DFT results

orthorhombic K<sub>2</sub>MgTe<sub>2</sub> [Ibam] by HSE06 → theoretical electronic band gap 3.17 eV
K4IBrCl2F4 [Amm2] by SevenNet-0 (machine-learned potential) → VRH shear modulus G 3.90 GPa, E<sub>VRH</sub> 10.85 GPa, frequency of the highest optical mode at Γ in the computed cell 357.4 cm⁻¹, K<sub>2</sub>BrClF<sub>2</sub>–K<sub>2</sub>IClF<sub>2</sub> mixing energy (I4mm endmembers as reference) -2.279 meV per atom, VRH Poisson's ratio 0.392, longitudinal sound velocity v<sub>l</sub> (polycrystalline) 2.807 km/s
trigonal WCr<sub>2</sub>O<sub>8</sub> [P-3m1], at the lattice parameters of WMo<sub>2</sub>O<sub>8</sub> by TASK → density of states within about 0.4 eV of the Fermi energy 0.345 states/eV per atom
tetragonal Mg<sub>4</sub>RhAg [P4/mmm] by PBEsol → C33 68.31 GPa, C44 63.00 GPa, VRH Poisson's ratio 0.261, longitudinal sound velocity v<sub>l</sub> (polycrystalline) 4.898 km/s, transverse sound velocity v<sub>t</sub> of the polycrystalline aggregate 2.786 km/s, θ<sub>D</sub> from the mean sound velocity 353.3 K
CsRbK2I4 [P2/m] by SevenNet-l3i5 (machine-learned potential) → formation energy per atom -1.62 eV/atom
monoclinic Cs<sub>4</sub>Si<sub>2</sub>AsP<sub>3</sub> [Cm] by r²SCAN → formation energy per atom -0.62 eV/atom
orthorhombic ordered CaSe<sub>0.25</sub>Te<sub>0.75</sub> [Cmmm] by LDA (remark: doubtful: it includes the strain energy of another functional's geometry) → formation energy per atom -1.77 eV/atom
Cd2PAt [I-42d] by PBEsol → θ<sub>D</sub> from the mean sound velocity 142.9 K
Ti3Cu4 [I4/mmm], +2% biaxial strain in the (001) plane by HSE06 → volume per atom 14.2 Å³ per atom; vs lab value: unstrained Ti3Cu4 (I4/mmm): volume 13.86 Å³/atom (diffraction)
tetragonal Sr<sub>2</sub>HFCl<sub>2</sub> [P-4m2] by PBEsol → lowest optical-branch frequency at the BZ center (negative for an imaginary mode) 103.8 cm⁻¹, average electronic part of the relative permittivity 3.334, directionally averaged long-wavelength refractive index 1.826, n<sub>e</sub> − n<sub>o</sub> 0.007
orthorhombic La<sub>2</sub>Cu<sub>2</sub>Sn [Immm] by PET-OMat-S (machine-learned potential) → formation energy per atom -0.44 eV/atom
LiIn2AsTe2 [I-4m2] by r2SCAN+D4 → volume per atom 31.0 Å³ per atom
triclinic SrCaCl<sub>2</sub>Br<sub>2</sub> [P-1] by r²SCAN → frequency of the highest optical mode at Γ in the computed cell 221.2 cm⁻¹, SrClBr–CaClBr mixing energy (P21/m endmembers as reference) 3.990 meV per atom
trigonal Hg<sub>3</sub>Be<sub>3</sub>Se<sub>4</sub>Te<sub>2</sub> [P3m1] by HSE06 → electron effective mass 0.09 m_e
tetragonal TiZnBi [I4/mmm] by HSE06 (remark: without LO-TO splitting) → highest phonon wavenumber at q = 0 (without LO–TO splitting) 273 cm⁻¹
YScN2 [R3m] by PET-MAD-S 1.6 (machine-learned potential) → C44 137.7 GPa, VRH Poisson's ratio 0.179, longitudinal sound velocity v<sub>l</sub> (polycrystalline) 8.133 km/s, transverse sound velocity v<sub>t</sub> of the polycrystalline aggregate 5.085 km/s, θ<sub>D</sub> from the mean sound velocity 709.5 K
rhombohedral LiLuC<sub>2</sub>O<sub>6</sub> [R-3], +0.8% strain applied along the [0001] axis by MACE-MPA-0 (machine-learned potential) → volume per atom 10.7 Å³ per atom
tetragonal MgPtPd<sub>2</sub> [P4/mmm] by PBEsol → density of states within about 0.2 eV of the Fermi energy 0.959 states/eV per atom, VRH shear modulus G 59.88 GPa, E<sub>VRH</sub> 160.8 GPa, C11 214.8 GPa, C12 138.8 GPa, C13 151.2 GPa
Ti3MnFe2 [P4/mmm] by SCAN → magnetic moment per atom 0.10 μ_B/atom
monoclinic Sr<sub>2</sub>N<sub>2</sub>Cl [C2/c] by PET-OMAD-S (machine-learned potential) (remark: without LO-TO splitting) → highest phonon wavenumber at q = 0 (without LO–TO splitting) 1291 cm⁻¹
rhombohedral MnFe<sub>2</sub>Ni [R-3m] by HSE06 → volume per atom 13.2 Å³ per atom
rhombohedral Cs<sub>2</sub>Rb<sub>2</sub>BeAs<sub>2</sub> [R-3m] by HSE06 → formation energy per atom -0.45 eV/atom
rhombohedral Pb<sub>3</sub>SnTe<sub>4</sub> [R-3m] by BEEF-vdW (remark: doubtful: it includes the strain energy of another functional's geometry) → formation energy per atom -0.38 eV/atom
Na2AuCl [Fm-3m] by LDA → theoretical electronic band gap 1.28 eV